cubic HfO$_6$PbRuSn (space group F$\bar{4}$3m, No. 216) was studied in SevenNet-0 (machine-learned potential) (remark: without LO-TO splitting), where its highest phonon wavenumber at q = 0 (without LO–TO splitting) equals 780 cm⁻¹.
trigonal InN$_6$Sc$_2$Y$_3$ (space group P3m1, No. 156) was studied in PW91, where its theoretical direct band gap equals 1.058 eV.
Within PBEsol, cubic MoNiSi (space group F$\bar{4}$3m, No. 216) (in the unit cell of MoIrSi) is found to have a lowest zone-center optical phonon frequency (negative if imaginary) of 181.7 cm⁻¹.
A 2D sheet of SeSn was studied in LDA, where its theoretical E$_{gap}$ equals 1.0 eV.
BaTiO2S (space group Pmm2) was studied in LDA (remark: doubtful), where its average electron effective mass equals 0.48 mₑ.
trigonal N$_6$W$_5$Zr (space group P$\bar{3}$1m, No. 162) (-1% uniaxial deformation along [1$\bar{1}$00]) was studied in PBE, where its density of states within about 0.4 eV of the Fermi energy equals 0.432 states/eV per atom, its energy relative to the unstrained structure equals 1.306 meV atom⁻¹ and its uniaxial stress (+ tensile, − compressive) equals -3.975 GPa.
Within PET-MAD-S 1.6 (machine-learned potential), K2NiF4-type O$_4$SnSr$_2$ (space group I4/mmm, No. 139) (+0.75% isotropic strain within the (001) plane) is found to have a volume per atom of 15 A^3/atom.
tetragonal NbO$_6$Pb$_2$Zr (space group P4/mmm, No. 123) (+1.5% uniaxial deformation along [110]) was studied in SevenNet-l3i5 (machine-learned potential), where its energy relative to the unstrained structure equals 1.364 meV atom⁻¹ and its uniaxial stress (+ tensile, − compressive) equals 2.028 GPa.
beta′-AgZn (space group Pm-3m) was studied in MS2, where its density of states within about 0.2 eV of the Fermi energy equals 0.243 states/eV per atom and its ⟨v$_F$⟩ equals 14.08 10⁵ m/s.
Within PBE, AuSn8Sb (space group C222) (-0.75% biaxial strain in the (001) plane) is found to have a density of states within about 0.2 eV of the Fermi energy of 0.504 states/eV per atom, an energy relative to the unstrained structure of 0.631 meV atom⁻¹ and a half-trace of the in-plane stress tensor (compression negative) of -0.468 GPa.
Within PBE, zinc-blende SiGe (space group F-43m) (+1.5% biaxial strain in the (001) plane) is found to have a volume per atom of 22 A^3/atom.
Within rSCAN, MgSiAs2 (space group R-3m) (+1% biaxial strain in the (0001) plane) is found to have a density of states within about 0.2 eV of the Fermi energy of 0.401 states/eV per atom, a ⟨v$_F$⟩ of 6.083 10⁵ m/s, an energy relative to the unstrained structure of 2.142 meV atom⁻¹ and a half-trace of the in-plane stress tensor (compression negative) of 1.712 GPa.
Al1 Ga1 In2 S6 (space group R3) was studied in PBE+D3(BJ), where its enthalpy of formation equals -0.8 eV/atom.
tetragonal HfO$_6$Pb$_2$Sn (space group P4/mmm, No. 123) was studied in PW91, where its theoretical E$_{gap}$ equals 2.5 eV.
hexagonal LiMg$_2$ (space group P6$_3$/mmc, No. 194) was studied in PBEsol, where its bulk elastic modulus equals 29 GPa.
Within PBE, Mg3SSeTe (space group P3m1) is found to have an enthalpy of formation of -1.2 eV/atom.
Within PBEsol, GeSi2C2Sn (space group P3m1) (+1.5% biaxial strain in the (0001) plane) is found to have a volume per atom of 16 A^3/atom.
In the lab, GeTe (R3m) shows a highest zone-centre phonon of 127 cm⁻¹ (rhombohedral ferroelectric, Raman scattering). α-GeTe (space group R3m, No. 160) was studied in PBE (remark: without LO-TO splitting), where its highest phonon wavenumber at q = 0 (without LO–TO splitting) equals 138 cm⁻¹.
Within r2SCAN, orthorhombic AlTi (space group Cmmm, No. 65) (in the unit cell of MoAl) (remark: doubtful) is found to have a ⟨v$_F$⟩ of 3.780 10⁵ m/s.
Within revPBE, WMo (space group P21/m) is found to have a theoretical E$_{gap}$ of 0.0 eV.
Within r2SCAN, a 2D sheet of SSe$_3$W$_2$ (uniaxial strain of +0.8% in the sheet plane, transverse to the shortest primitive vector) is found to have a theoretical E$_{gap}$ of 1.7 eV.
Pb2ZrHfO6 (space group Pmm2) was studied in PBE, where its theoretical direct band gap equals 2.872 eV.
h-BN (+1% isotropic strain within the (0001) plane) was studied in r2SCAN, where its average electron effective mass equals 0.54 mₑ.
HgZn3S4 (space group Pm) (+2% biaxial strain in the (010) plane) was studied in r2SCAN, where its theoretical E$_{gap}$ equals 1.4 eV.